First-principles data

ordered ZnS₀.₅Se₀.₅ [P3m1]
functional: PET-MAD-S 1.6 (machine-learned potential)
bulk modulus: 67 GPa

ordered Mg₀.₂Zn₀.₈S [I4̄m2]
functional: LDA
elastic constant C13: 66.73 GPa
elastic constant C33: 108.3 GPa
elastic constant C44: 42.94 GPa
Poisson's ratio (Hill average): 0.324
longitudinal speed of sound in a polycrystal: 5.678 km/s
transverse speed of sound in a polycrystal: 2.900 km/s

rock-salt HgSe [Fm-3m]
functional: r²SCAN
density of states within about 0.2 eV of the Fermi level: 0.502 states/eV per atom
mean Fermi velocity: 6.128 10⁵ m/s
shear modulus (Hill average): 18.50 GPa
Young's modulus (Hill average): 50.79 GPa
elastic constant C11: 88.25 GPa
elastic constant C12: 55.80 GPa
experiment: HgSe (F-43m): shear modulus = 14.8 GPa (isotropic average of measured elastic constants)

Ag₃Cu₃SnGe [Pmm2]
functional: PET-OMat-S (machine-learned potential)
volume: 16 Å³ per atom

Ca₂Mn₂N [P4/mmm], +1% biaxial strain in the (001) plane
functional: CHGNet 0.3.0 (machine-learned potential)
energy relative to the unstrained cell: 0.985 meV/atom
mean in-plane stress, positive in tension: 0.819 GPa

1T-TiSe₂ [P3̄m1]
functional: PBE+D3(BJ)
remark: without LO-TO splitting
highest zone-center phonon frequency: 313 cm⁻¹

Ti₂PtAu [P4/mmm]
functional: SCAN
remark: doubtful
mean Fermi velocity: 3.366 10⁵ m/s

ordered BaZr₀.₅Ti₀.₅O₃ [P4/mmm]
functional: GGA-PBEsol
volume: 14 Å³ per atom

TaTiCN [P4/mmm]
functional: TPSS
volume: 10 Å³ per atom

PtAgCu₄ [Pm]
functional: SevenNet-l3i5 (machine-learned potential)
shear modulus (Hill average): 41.42 GPa
Young's modulus (Hill average): 114.2 GPa

ZrWTi₂Si₄ [Pmm2]
functional: GGA-PBE
formation energy: -0.4 eV per atom

Ta2W2CN [P2/m], +1.5% uniaxial strain along [100]
functional: GGA-PBEsol
volume: 13 Å³ per atom

Mg2SnGeO6 [R3], +1% biaxial strain in the (11-20) plane
functional: PBE+D3(BJ)
volume: 11 Å³ per atom

Ag3Al5 [P4/mmm]
functional: PET-OMAD-S (machine-learned potential)
volume: 16 Å³ per atom

Ti₃AlC₂ MAX phase
functional: r²SCAN
formation energy: -0.9 eV per atom

CdZnS2 [R-3m], on the lattice of CdZnSe2
functional: GGA-PBE
mean distance to the nearest neighbour: 2.744 Å
mean distance from the S site to its 6 nearest neighbours: 2.781 Å

Ba₃HfTi₂O₉ [P4mm], -3% uniaxial strain along [001], other dimensions held
functional: r2SCAN+rVV10
mean electron effective mass: 0.69 electron masses

PdNi₆AuIn₄ [Pmm2], +0.8% biaxial strain in the (001) plane
functional: GGA-PBE
density of states within about 0.4 eV of the Fermi level: 0.764 states/eV per atom
energy relative to the unstrained cell: 1.240 meV/atom
mean in-plane stress, positive in tension: 1.323 GPa

Sm₂CuS₄ [I4/mmm]
functional: GGA-PBEsol
formation energy: -1.3 eV per atom

alpha-MoSi₂ [I4/mmm]
functional: AM05
density of states within about 0.2 eV of the Fermi level: 0.087 states/eV per atom

Ag₂PdO₂ [Immm], +2.4% biaxial strain in the (001) plane
functional: GGA-PBE
energy relative to the unstrained cell: 7.826 meV/atom
mean in-plane stress, positive in tension: 3.708 GPa

SrWO2Se [P4/mmm]
functional: PET-OMat-S (machine-learned potential)
volume: 19 Å³ per atom

TiSi2O6 [C2]
functional: GLLB-SC
remark: doubtful
mean electron effective mass: 7.96 electron masses

NaPSeTe [P3m1], at 3 GPa
functional: GGA-PBEsol
volume: 28 Å³ per atom